Computed values

| Crystal | Space group | System | expt. | Method | Remark | Result |
|---|---|---|---|---|---|---|
| tetragonal BeZnSi2As4 | I-4, tetragonal | - | - | HSE06 | - | computed bandgap energy 1.77 eV |
| rhombohedral Ge2SeS | R3m, rhombohedral | - | - | G0W0@r²SCAN (with r²SCAN's spin-orbit coupling added) | - | computed direct QP gap (G₀W₀+SOC) 0.69 eV; computed E_g,dir − E_g (G0W0+SOC) 0.11 eV |
| spinel CdAl2O4 | - | - | - | r²SCAN+rVV10 | - | density ρ 5.24 g/cc; energy relative to competing phases 37 meV atom⁻¹; cohesive energy E_c 5.63 eV per atom |
| Be3Al2Ge3As8 | I-43m | - | - | PBEsol | - | density ρ 4.55 g/cc; energy relative to competing phases 53 meV atom⁻¹ |
| orthorhombic tantalum silicide (TaSi2) | Fddd, orthorhombic | - | TaSi2 (P6422): bulk modulus = 192.5 GPa (295 K, resonant ultrasound spectroscopy) | r²SCAN, Reuss's bound at 300 K | - | r2SCAN Reuss-averaged bulk modulus at 300 K 154.7 GPa |
| orthorhombic cesium copper hafnium telluride (CsCuHfTe3) | Cmcm, orthorhombic | (130) surface | - | r²SCAN+rVV10 | - | γ_surf 0.40 J m-2 |
| orthorhombic HgB4O7(111) | Pmn21, orthorhombic | - | - | r2SCAN | may be polar | γ_surf 1.04 J m-2 |
| monoclinic Mg2As2O7 | P21/c, monoclinic | - | - | r2SCAN | - | ΔH_f -2.02 eV per atom |